DFT results

Within LAK, Mg2YFe2 (I4/mmm) is found to have a volume per atom of 20.7 Å³/atom.
GaAlAsBi (P3m1) was studied in LDA, where its formation enthalpy equals -0.13 eV atom⁻¹.
Within GGA-PBEsol, Zr3MoPd2Si3 (Amm2) is found to have a volume per atom of 16.2 Å³/atom.
Within PBEsol+D3, MgZn3Se3Te (Cm) is found to have a volume per atom of 24.6 Å³/atom.
ZrCo2P2 (I4/mmm) was studied in MACE-MPA-0 (machine-learned potential), where its elastic stiffness c44 equals 77.16 GPa, its Poisson's ratio ν_H in the Hill approximation equals 0.326, its polycrystalline longitudinal sound velocity equals 6.557 km/s, its polycrystalline shear wave velocity equals 3.334 km/s and its Debye temperature Θ_D from the average sound velocity equals 477.2 K.
RbK2Cu3As2 (R-3m) was studied in WC, where its calculated energy gap equals 1.13 eV.
In2GaAsP2 (Imm2) was studied in PET-MAD-S 1.6 (machine-learned potential), where its volume per atom equals 24.7 Å³/atom.
Mg3BN3 (P4/mmm) was studied in GGA-PBEsol, where its volume per atom equals 10.7 Å³/atom. When Mg3BN3 (P63/mmc) is measured, the volume is 12.46 Å³/atom (diffraction).